compound; symmetry; theory; volume [Å³/atom]; experiment
orthorhombic BeSiN2; Pna21; r2SCAN+rVV10; 8.3; volume = 8.36 Å³/atom (diffraction)
F3 In1; R-3c; r2SCAN+D4; 14.4; volume = 15.19 Å³/atom (diffraction)
alpha-Fe2O3; R-3c; B3LYP; 10.3; volume = 10.06 Å³/atom (diffraction)
KSi2P3; C2/c; r2SCANh; 22.6; volume = 22.44 Å³/atom (296 K, diffraction)